* monoclinic Zn2Ge2AsP3 (C2), temperature: 300, mass of: As, mass: 31.0: Boltzmann equation in r2SCAN, with As's mass set to 31 relative coherence contribution to the lattice thermal conductivity at 300 K (BTE, r2SCAN, one element's mass changed) 0.29 %, r2SCAN BTE 4ph share of heat-carrying phonon scattering at T = 300 K with mass substitution on one element 9.1 %, κ-weighted median phonon MFP at 300 K with mass substitution on one element (Boltzmann transport, r2SCAN meta-GGA) 446.7 nm, r2SCAN phonon thermal conductivity in the a direction at 300 K from Boltzmann transport theory with one element's mass artificially altered 38.34 W m-1 K-1, κL along b at 300 K (r2SCAN, phonon BTE, modified mass for one element) 34.58 W m-1 K-1, lattice thermal conductivity along the c axis at 300 K (BTE, r2SCAN, one element's mass modified) 38.10 W m-1 K-1
* ScIn (P4/mmm), (211) surface: r²SCAN work function Φ 3.73 eV
* rhombohedral Tl6TeO12 (R-3): r2SCAN+rVV10 theoretical smallest valence-to-conduction band separation at the same k-point 0.06 eV
* VFe4Co (P4/mmm), (116) surface: r²SCAN work function Φ 4.08 eV
* monoclinic NbGa11La6O28 (C2): r²SCAN (remark: without LO-TO splitting) highest phonon wavenumber at q = 0 (without LO–TO splitting) 762 cm^-1
* V-phase Ni4Nb4Si7, (301) surface, no spin: r²SCAN work function Φ 4.65 eV
* tetragonal Ir3Hf2Ca (P4/mmm), (001) surface: r²SCAN surface energy 1.14 J/m²
* CaMg2H6 (P4/mmm), (102) surface: r2SCAN+rVV10 surface energy 0.70 J/m²
* tetragonal TiNa2GeO5 (P4/nmm), temperature: 300: Boltzmann equation in PET-MAD, on a structure that the potential relaxed and DFT didn't mode-averaged relative phonon linewidth ⟨Γ/ω⟩ (MLFF + BTE, 300 K) 8.45 %
* orthorhombic Ag3PS4 (Pmn21): an optimally tuned hybrid with spin-orbit coupling theoretical E_gap 2.68 eV [measured: optical gap 2.43 eV (at room temperature, by diffuse reflectance)]
* monoclinic SnHgCu2SeS3 (Cm): HSE06+D3 volume per atom 21.4 A^3/atom
* tetragonal Mn2ZnO4 (I41/amd): r2SCAN+U total magnetic moment per atom 0.00 μ_B/atom
* orthorhombic Al4SiC4 (Pnma): HSE theoretical smallest valence-to-conduction band separation at the same k-point 2.07 eV, ρ 3.05 g/cm³, energy above the convex hull of competing phases 32 meV atom⁻¹ [measured: Al4SiC4 (hexagonal, P63mc): density 3.03 g/cm³; Al4SiC4 (hexagonal wurtzite-type Al4SiC4, P63mc): smallest direct gap 3.2 eV (phase modulated spectroscopic ellipsometry)]
* CdSnAsP (I212121): r²SCAN ρ 5.21 g/cm³, energy above the convex hull of competing phases 4 meV atom⁻¹, E_coh 2.82 eV atom⁻¹
* orthorhombic Ta2AsS10 (P21212): r2SCAN+D4 theoretical smallest valence-to-conduction band separation at the same k-point 0.99 eV
* cubic NiP2, (111) surface, no spin: r²SCAN surface energy 1.43 J/m²
* double perovskite WZnBa2O6: r²SCAN ΔEf -2.71 eV atom⁻¹
* BaY2Si3O10 (P21/m): r²SCAN elastic shear modulus 42 GPa, elastic modulus (E) 109 GPa
* BeZnSn2As4 (I-4): r²SCAN incompressibility 65 GPa
* BaZnIn (C2/m): Meep, on r2SCAN extinction ratio of the wire-grid polariser at a wavelength of 193 nm 3.4 dB, pass-axis transmittance of the wire grid at 193 nm 20 %
* ZrMnIr (Imma), (103) surface: r²SCAN surface energy 2.25 J/m²
* Co3Pt8 (C2/m): r²SCAN largest atomic magnetic moment 2.29 μ_B, saturation magnetic polarisation Js 0.66 T, absolute DOS spin polarization at EF 37 %, energy of the lowest non-ferromagnetic order relative to the ferromagnetic state 8 meV per magnetic atom
* Ca4Hf4O11 (Pm): HSE theoretical E_gap 1.52 eV
* tetragonal Tm2TeO6 (P42/mnm): HSE (remark: 4f levels left out) theoretical E_gap 4.69 eV
* tetragonal RuZr4 (I4/m): r²SCAN ΔEf -0.27 eV atom⁻¹
* monoclinic SnZnLi2S4 (Pc): r²SCAN total magnetic moment per atom 0.00 μ_B/atom
* CsUNbO6 (P21/c): r²SCAN total magnetic moment per atom 0.00 μ_B/atom
* orthorhombic Au4Ag4Ba3 (Immm), (114) surface: r²SCAN work function Φ 3.00 eV
* tetragonal Ni5TiSc4 (P4/mmm), (110) surface, no spin: r²SCAN surface energy 1.47 J/m²
* cubic Sc2ZnSe4 (Fd-3m), temperature: 300: HSE component of the lattice thermal conductivity tensor along c at 300 K (DFT-HSE06, BTE) 6.55 W m-1 K-1
* rhombohedral ScRbO2 (R-3m): r²SCAN volume per atom 14.7 A^3/atom [measured: ScRbO2 (P63/mmc): volume 14.63 Å³/atom (diffraction)]
* tetragonal In2Sc4O (I4/mmm): HSE theoretical E_gap 0.00 eV